Calculated properties

Task: estimate the r2SCAN+D3(BJ) result for cubic CsCaBr3.
Answer: calculated minimum direct energy gap 5.498 eV

Q: What does rSCAN give for Ga2Al2AsP3 [Fmm2] (+1% uniaxial strain along [010])?
A: The calculated minimum direct energy gap is 1.817 eV.

Q: What does vdW-DF2 give for BaSrHfTiO6 [No. 25]?
A: The calculated minimum direct energy gap is 2.401 eV.

Q: What does rev-vdW-DF2 give for an ultrathin sheet of BaSiCS (on the lattice of PbSiCS) (remark: doubtful: the gap is so narrow that the bands may be crossed or inverted)?
A: The calculated minimum direct energy gap is 0.252 eV.

Q: What does DFT-LDA give for Ga5AlP6 [No. 156]?
A: The calculated minimum direct energy gap is 1.245 eV.

Q: What does HSE06@PBE give for InAl5As6 [No. 156] (+2.4% shear strain between [1-100] and [11-20])?
A: The calculated minimum direct energy gap is 1.737 eV.

Experiment gives unstrained BaTiO3 (P4mm) a smallest direct gap of 3.05 eV (298 K, optical absorption).
Q: What does r2SCAN meta-GGA give for BaTiO3 [I4/m] (+2% biaxial strain in the (001) plane, other dimensions held)?
A: The calculated minimum direct energy gap is 2.864 eV.

In experiments on Ba2BiTaO6 (R-3), the band gap is 3.2 eV (film, 40 nm, optical absorption).
Task: estimate the r2SCAN meta-GGA result for cubic Ba2BiTaO6 [Fm-3m].
Answer: calculated minimum direct energy gap 2.989 eV

Q: What does HSE06 hybrid DFT give for Cs4Au6S5 [No. 157]?
A: The calculated minimum direct energy gap is 3.239 eV.

Task: estimate the GW (G0W0@PBEsol) result for rhombohedral CsGeBr3 (+2.25% shear strain between [0001] and [11-20]).
Answer: calculated minimum direct energy gap 1.085 eV

Q: What does DFT-LDA give for GaSc5N6 [P-6m2]?
A: The calculated minimum direct energy gap is 1.493 eV.

Experiment gives NaBiS2 (alloy, Fm-3m) a band gap of 1.4 eV (nanostructure, optical absorption).
Q: What does HSE06@PBE give for NaBiS2 [R-3m] (+0.8% biaxial strain in the (0001) plane)?
A: The calculated minimum direct energy gap is 2.212 eV.

Task: estimate the HSE06@PBE result for Sr2ZrSnO6 [No. 12] (+0.75% biaxial strain in the (001) plane).
Answer: calculated minimum direct energy gap 5.480 eV

Task: estimate the GW (G0W0@PBE) result for Mg3ZnO4 [No. 65].
Answer: calculated minimum direct energy gap 5.354 eV

Q: What does DFT (PBE) give for an ultrathin sheet of SnGeSb4S8 (remark: doubtful: the gap is so narrow that the bands may be crossed or inverted)?
A: The calculated minimum direct energy gap is 0.275 eV.

Q: What does HSE06@PBE give for Ga4B3P7 [No. 8] (+3% uniaxial strain along [001], other dimensions held)?
A: The calculated minimum direct energy gap is 1.473 eV.